[r²SCAN] ordered inverse spinel magnesium orthotitanate, Sc_Ti, substituted fraction x = 1/4: lattice constant a = 5.994 Å, cell length c = 8.486 Å, doped-site bond distance d_avg, averaged over the 6 nearest neighbours = 2.089 Å, relative change in volume per atom = 1.795 %
[r²SCAN] ordered Y2NiAl0.5Ga0.5 in P4/mmm: lattice constant a = 3.449 Å, cell length c = 7.124 Å, calculated density = 5.582 g/cc, mean NN distance = 2.979 Å, average distance from Ga to its 14 nearest neighbors = 3.271 Å, average distance from Al to its 14 nearest neighbors = 3.271 Å
[r²SCAN] Mg2CrMn3S8 in R-3m: lattice constant a = 7.254 Å, cell length c = 17.81 Å
[r²SCAN] YCuSnS3 in Ama2, Hg substituting for Cu, 1 in 6: lattice constant a = 10.30 Å, cell parameter along the b axis = 12.96 Å, cell length c = 4.046 Å, doped-site bond distance d_avg, averaged over the 4 nearest neighbours = 2.827 Å, relative change in volume per atom = 1.930 %
[r²SCAN] Heusler-type trimanganese silicide, Fe_Si, substituted fraction x = 1/8 (remark: doubtful: the cells may be in different spin or electronic states, so their differences needn't come from the stated change): lattice constant a = 5.667 Å, doped-site bond distance d_avg, averaged over the 8 nearest neighbours = 2.462 Å, relative change in volume per atom = 5.314 %
[r²SCAN] Be2CuGaTe4 in I-42m, Zn_Cu, substituted fraction x = 1/4: lattice constant a = 5.862 Å, cell length c = 11.79 Å, doped-site bond distance d_avg, averaged over the 4 nearest neighbours = 2.626 Å, relative change in volume per atom = 1.402 %
[r²SCAN] Y2CoAl in P4/mmm, Ge_Al, substituted fraction x = 1/8: lattice constant a = 3.479 Å, cell length c = 7.170 Å, doped-site bond distance d_avg, averaged over the 14 nearest neighbours = 3.311 Å, relative change in volume per atom = -0.422 %
[r²SCAN] SrInN in P4/nmm: lattice constant a = 3.883 Å, cell length c = 8.316 Å, calculated density = 5.734 g/cc, mean NN distance = 2.233 Å, mean nearest-neighbour (NN) separation for indium = 2.072 Å
[r²SCAN] SrV2O6 in C2/m: lattice constant a = 9.294 Å, cell parameter along the b axis = 3.635 Å, cell length c = 7.396 Å
[r²SCAN] HP3-silicon disulfide: lattice constant a = 5.546 Å, cell length c = 8.691 Å; vs expt.: a = 5.42, c = 8.718 Å (X-ray diffraction)
[GGA-PBEsol] URuGa5 in P4/mmm: lattice constant a = 4.285 Å, cell length c = 6.686 Å; vs expt.: c = 6.8 Å (HoGa5Co type)
[r²SCAN] NaLa2FeO6 in R-3, Ti_La, substituted fraction x = 1/6: lattice constant a = 5.615 Å, cell length c = 13.29 Å, relative change in volume per atom = -1.231 %